{"formula": "CoMnNi₃Pd₃", "sg": "P-4m2", "xc": "MACE-MPA-0 (machine-learned potential)", "remark": "not the ground state", "heat of formation [eV/atom]": -0.02}
{"formula": "In4Ga4S3Se5", "sg": "P3m1", "case": "+6.75% shear strain between [1-100] and [0001]", "xc": "PBE+D3(BJ)", "remark": "doubtful: the cell's symmetry or starting geometry may have kept it from a lower structure", "average nearest-neighbor distance [Å]": 2.521, "shortest center-to-vertex distance in the Se coordination polyhedron [Å]": 2.490, "largest Se–ligand distance in the first coordination shell [Å]": 2.618}
{"formula": "hcp Ge", "sg": "P6₃/mmc", "xc": "DFT-PBE", "remark": "without LO-TO splitting", "ω_max(Γ) [cm⁻¹]": 111, "lab value": "Ge (P63/mmc): highest zone-centre phonon = 299.4 cm⁻¹ (nanostructure, doped, polarised micro-Raman at room temperature)"}
{"formula": "BiKMg", "sg": "P4/nmm", "case": "+1.5% shear strain between [100] and [001]", "xc": "DFT-PBE", "lowest zone-centre optic mode frequency (negative when imaginary) [cm⁻¹]": 52.56}
{"formula": "MgSe₂Zn", "sg": "Pmn2₁", "xc": "DFT-PBEsol", "calculated direct band gap [eV]": 1.814}
{"formula": "Fe₄Si₄Zr₃", "sg": "Immm", "xc": "DFT-PBE", "largest local spin magnetic moment μ_spin [μB]": 1.070}
{"formula": "In3GaSb4", "sg": "R3m", "xc": "DFT-r2SCAN", "volume per atom [A^3/atom]": 33.7}
{"formula": "HfO₈Sn₃", "sg": "Pmmm", "case": "+1.5% shear strain between [100] and [001]", "xc": "DFT-PBE", "strain-induced change in total energy [meV per atom]": 0.771, "shear component of the stress tensor [GPa]": 1.300}
{"formula": "O₄TiZr", "sg": "Pmmm", "case": "+2% uniaxial strain along [001]", "xc": "DFT-HSE06", "calculated direct band gap [eV]": 3.376, "lab value": "unstrained O4TiZr (alloy, Pbcn): band gap = 3.65 eV (diffuse reflectance at room temperature)"}
{"formula": "AgAlCo", "sg": "I4mm", "xc": "PET-OMAD-S (machine-learned potential)", "volume per atom [A^3/atom]": 13.4}
{"formula": "CuH₂NaS₂", "sg": "Pccm", "case": "+1% biaxial strain in the (010) plane, other dimensions held", "xc": "DFT-r2SCAN", "calculated direct band gap [eV]": 2.044}
{"formula": "ZnMnTe2", "sg": "Cm", "case": "on the lattice of CdMnTe2", "xc": "DFT-PBEsol", "average nearest-neighbor distance [Å]": 2.713, "mean distance d_avg of the 4 nearest atoms from the Zn site [Å]": 2.722}
{"formula": "LaMnO₃Rb", "sg": "Imm2", "case": "at 2 GPa", "xc": "DFT-PBEsol", "density of states within about 0.2 eV of the Fermi energy [states/eV per atom]": 0.169, "spin polarization near the Fermi level [%]": -37.87, "largest local spin magnetic moment μ_spin [μB]": 2.957}
{"formula": "N₅Nb₂Ti₃", "sg": "Immm", "case": "+1% biaxial strain in the (001) plane", "xc": "DFT-PBEsol", "density of states within about 0.2 eV of the Fermi energy [states/eV per atom]": 0.454, "mean in-plane stress (negative in compression) [GPa]": 5.490}
{"formula": "Mo2CoNiP2", "sg": "P-62m", "case": "at 4.5 GPa", "xc": "RPBE", "density of states within about 0.4 eV of the Fermi energy [states/eV per atom]": 0.629}
{"formula": "2H-SSeW", "xc": "GFN1-xTB (tight binding)", "volume per atom [A^3/atom]": 17.8}
{"formula": "Ti4Se4TeS3", "case": "sheet", "xc": "DFT-PBE", "heat of formation [eV/atom]": -1.19}
{"formula": "OZn", "case": "freestanding sheet", "xc": "DFT-PBE", "IP [eV]": 4.28}
{"formula": "NbRuCoAl", "sg": "P4mm", "case": "-1% uniaxial strain along [001]", "xc": "SevenNet-0 (machine-learned potential)", "remark": "doubtful: it relaxed to a cell whose proportions differ from the given one's by over 8%", "strain-induced change in total energy [meV per atom]": 0.302, "uniaxial stress σ (positive in tension) [GPa]": -0.688}
{"formula": "Fe3Sn", "sg": "Pm-3m", "xc": "LDA (VWN)", "density of states within about 0.2 eV of the Fermi energy [states/eV per atom]": 0.907, "mean Fermi velocity ⟨vF⟩ [10⁵ m/s]": 2.168, "spin polarization near the Fermi level [%]": -68.13, "largest local spin magnetic moment μ_spin [μB]": 2.153, "lab value": "Fe3Sn (P63/mmc): ordered moment = 2.27 μB (single crystal, for Fe, 2 K, SQUID saturation magnetisation per Fe)"}
{"formula": "GeSSe", "case": "sheet, -2% biaxial strain in its plane", "xc": "HSE06+D3(BJ)", "calculated bandgap [eV]": 0.44}
{"formula": "HfO₂PbS", "sg": "P4/mmm", "xc": "rev-vdW-DF2", "calculated bandgap [eV]": 1.43}
{"formula": "O₄TaTi", "sg": "R-3m", "xc": "r2SCAN+rVV10", "total magnetic moment per atom [μB/atom]": 0.17}
{"formula": "CdCl₄Zn", "case": "freestanding sheet, +2.4% biaxial strain in its plane", "xc": "DFT-PBE", "strain-induced change in total energy [meV per atom]": 5.429, "mean in-plane 2D stress (positive = tensile) [N/m]": 1.031}